Simulation summary

Compound; Symmetry; System; observed; Theory; Remark; Result
NaCd2Ta2N5; #36; -; -; DFT-r2SCAN; -; atomic volume 15.4 Å^3/atom
InGa2S3; #15; -; -; r2SCAN+rVV10; -; "rigidity modulus 20 GPa; modulus of elasticity 51 GPa"
AgCu3O4; Pmmm; (201) surface, slab: large; -; DFT-r2SCAN; -; E_ads(F) from r2SCAN 0.51 eV
alpha-Ta2C; P-3m1; neutral Ta vacancy; -; DFT-r2SCAN; -; "E_vac (least electronegative species) 5.46 eV; vacancy-induced Δμ_tot 0.00 μ_B"
Bi2RhIrSe2; P21; -; -; r2SCAN+rVV10; -; "rigidity modulus 71 GPa; modulus of elasticity 180 GPa"
Ba4Ru3O10; Cmce; -; bulk modulus 113.3 GPa (X-ray diffraction to 5.4 GPa); DFT-r2SCAN; -; bulk modulus K 108 GPa
Al4SeS3; P63/mmc; -; -; r2SCAN+rVV10; -; theoretical band gap 1.55 eV
V2W; #164; (01-11) face; -; DFT-r2SCAN; -; surface formation energy 2.92 J m-2
LaCeSn6; Fm-3m; -; -; DFT-r2SCAN; -; "max. atomic moment 0.97 μ_B; spontaneous magnetization 0.06 T; unsigned degree of spin polarisation at E_F 3 %; energy gain of the FM state over the most stable alternative spin configuration 19 meV per magnetic atom"
Ti2ZnSb3; R3m; -; -; DFT-r2SCAN; -; bulk modulus K 69 GPa
La9Si6O26; #143; -; -; DFT-HSE06; -; theoretical band gap 1.71 eV
KTlI4; #107; -; -; r2SCAN+rVV10; -; atomic volume 42.9 Å^3/atom
Y2PtSb2; #160; -; -; DFT-r2SCAN; -; "density 7.67 g/cm^3; E_compound − E_competing phases 48 meV/atom; cohesion energy 5.13 eV atom⁻¹; density of states at the Fermi level 0.10 per eV per atom"
Ta6C5; #12; -; -; DFT-r2SCAN; -; magnetization M 0.00 μB per atom
La3WO6(BO3); #173; -; -; DFT-r2SCAN; -; magnetization M 0.00 μB per atom
Sr7ZnMn16F48; #157; -; -; DFT-r2SCAN; -; formation energy per atom -3.21 eV atom⁻¹
strontium metaborate; #60; (001) face; -; r2SCAN+rVV10; -; surface formation energy 0.50 J m-2
La8Ga16O35Se; #5; -; -; r2SCANh; -; "theoretical SOC-corrected band gap 3.90 eV; density 5.91 g/cm^3; E_compound − E_competing phases 83 meV/atom"
FeCrO3; #161; -; FeCrO3 (R-3c): density 5 g/cm³; r2SCAN+U; -; "density 5.22 g/cm^3; E_compound − E_competing phases 8 meV/atom"
Sr7AuTa32O88; #5; -; -; DFT-r2SCAN; the magnetic order is undecided; magnetization M 0.01 μB per atom
CuZnVO4; Imma; -; -; r2SCAN+U; -; "rigidity modulus 58 GPa; modulus of elasticity 158 GPa"
Sc5Pd4Pt5ZnSn4; #82; (110) face; -; DFT-r2SCAN; -; work function φ 4.00 eV
BaGeSi5N8; #8; anion: N; -; DFT-HSE06; -; ΔE_rxn for hydrolytic decomposition yielding NH3 -1.49 eV per H₂O
KNiVO4; #148; -; -; r2SCAN+U; -; "max. atomic moment 1.68 μ_B; spontaneous magnetization 0.00 T; energy gain of the FM state over the most stable alternative spin configuration -25 meV per magnetic atom"
Ca3Zn3Al10Te20; P1; -; -; DFT-r2SCAN; -; theoretical band gap 1.96 eV
KGaP2; #19; -; -; DFT-HSE06; -; atomic volume 25.2 Å^3/atom
barium titanium oxide; #194; (11-20) face; -; DFT-r2SCAN; -; surface formation energy 0.93 J m-2
TiNb4S9; #194; -; -; DFT (LDA); -; formation energy per atom -1.23 eV atom⁻¹
PbGaSbO4; P42/m; -; -; DFT-r2SCAN; -; magnetization M 0.00 μB per atom
NbCuAg; Cmme; (010) surface, slab: large; -; RPBE; -; O adsorption energy (RPBE) -2.20 eV
Bi12MoSb11Te36; #1; -; -; r2SCAN+rVV10; -; formation energy per atom -0.19 eV atom⁻¹
germanium; #178; -; -; r2SCAN+rVV10; -; magnetization M 0.00 μB per atom